Formula & Space group & Case & experiment & Functional & Cell volume per atom [Å3/atom] \\
\hline
KCo2In9 & P6/mmm & at 0.5 GPa & KCo2In9 (P6/mmm) at ambient pressure: volume 23.63 Å³/atom (293 K, diffraction) & DFT (r2SCAN) & 23.2 \\
Mo$_2$CoS$_4$ & #12 & -1% biaxial strain in the (010) plane & unstrained Mo2CoS4 (C2/m): volume 15.82 Å³/atom (diffraction) & GFN1-xTB (tight binding) & 15.8 \\
Ti$_4$Si$_3$Ge & #10 & +1.2% biaxial strain in the (001) plane & - & DFT (PBEsol) & 14.8 \\
Co2Ag2AlAs & P3m1 & +3% uniaxial strain along [0001] & - & DFT (PBE) & 15.6 \\
SbCl$_3$ & #148 & - & - & PET-OMAD-S+D3(BJ) (machine-learned potential) & 29.2 \\
NbNiSi & #216 & -0.75% biaxial strain in the (111) plane & - & DFT (PBE) & 15.1 \\
CoPd$_3$ & #187 & at 2 GPa & - & PET-OMat-S (machine-learned potential) & 14.2 \\
CrTiZrN$_3$ & #44 & - & - & DFT (PBE) & 10.3 \\
LuAlS3 & C2/m & - & - & DFT (PBE) & 21.1 \\
hcp Co & P63/mmc & +2.4% biaxial strain in the (0001) plane & unstrained Co (P63/mmc): volume 11.07 Å³/atom (diffraction) & EAM (force field) & 11.5 \\
H$_3$AlO$_3$ & #19 & +2% biaxial strain in the (001) plane & unstrained H3AlO3 (P21/c): volume 7.39 Å³/atom (diffraction) & MACE-MPA-0 (machine-learned potential) & 7.2 \\
Ge$_4$Si & #74 & +1.5% biaxial strain in the (001) plane & - & PET-OMat-S (machine-learned potential) & 23.5 \\
WTi$_3$S$_3$Se$_5$ & #6 & +2.25% biaxial strain in the (001) plane & - & PBE+D3(BJ) & 20.3 \\
Ti$_2$V$_2$Si$_3$Ge & #25 & -1.5% uniaxial strain along [001] & - & DFT (PBE) & 14.3 \\
Sr$_2$TiSnO$_6$ & #225 & - & - & PET-OMat-S (machine-learned potential) & 13.1 \\
Ba$_2$TiSnO$_6$ & #38 & +2.4% uniaxial strain along [100] & - & PET-OMat-S (machine-learned potential) & 14.3 \\
CSi$_5$ & #156 & - & - & PET-MAD-S 1.6 (machine-learned potential) & 16.7 \\
MgGa$_2$H$_8$ & #164 & - & - & rev-vdW-DF2 & 12.5 \\
SnSi$_5$Ge$_6$ & #115 & - & - & PET-OMAD-S (machine-learned potential) & 22.3 \\
KGaSiO4 & P63 & - & - & DFT (r2SCAN) & 14.9 \\
CrTiHfN3 & P3m1 & - & - & DFT (PBEsol) & 9.7 \\
Heusler MnNi2Sn & Fm-3m & - & volume 13.91 Å³/atom (diffraction) & DFT (PBEsol) & 13.2 \\
B2 CoAl & - & - & - & PET-OMat-S (machine-learned potential) & 11.6 \\
InGaPAs & P3m1 & -3% uniaxial strain along [0001] & - & PET-OMat-S (machine-learned potential) & 24.7 \\